Simulation summary

Experimentally, AgBaAs (P63/mmc) has a volume of 27.32 Å³/atom (diffraction). Within DFT (PBEsol), hexagonal AgBaAs (#194) is found to have a volume of 27 Å³ per atom.
Zr2SSe3 (P3m1) was studied in DFT (LDA), where its volume equals 23 Å³ per atom.
As measured, Co (Fm-3m) has a volume of 11.17 Å³/atom (diffraction). cubic cobalt (Co) (#225) was studied in EAM (force field), where its volume equals 11 Å³ per atom.
As measured, PbSe (Fm-3m) has a volume of 28.45 Å³/atom (120 K, diffraction). Within PW91, clausthalite (lead selenide) is found to have a volume of 30 Å³ per atom.
Within r2SCAN+D3(BJ), hexagonal WMoTi₂Se₈ (#187) ((1,1) superlattice) is found to have a volume of 21 Å³ per atom.
Within PET-OMat-S (machine-learned potential), La2Pt2SiGe (Imm2) (1 + 1 superlattice) is found to have a volume of 23 Å³ per atom.
monoclinic bismuth antimonide (BiSb) (#10) ((1,1) superlattice) was studied in PET-MAD-S 1.6 (machine-learned potential), where its volume equals 34 Å³ per atom.
PdPt (P4/mmm) (3 + 3 superlattice) was studied in revPBE, where its volume equals 16 Å³ per atom.
Within MACE-MPA-0 (machine-learned potential), rhombohedral Zr₃Hf₃C₂N₂ (#155) ((1,1) superlattice) is found to have a volume of 15 Å³ per atom.
Experiment gives CdCO3 (R-3c) a volume of 11.39 Å³/atom (diffraction). otavite (cadmium carbonate) (#167) was studied in DFT (PBEsol), where its volume equals 11 Å³ per atom.
Within DFT (PBE), orthorhombic TiHfGe₂ (#51) is found to have a volume of 18 Å³ per atom.
CsInCl3 (Fm-3m) was studied in PET-OMAD-S (machine-learned potential), where its volume equals 32 Å³ per atom.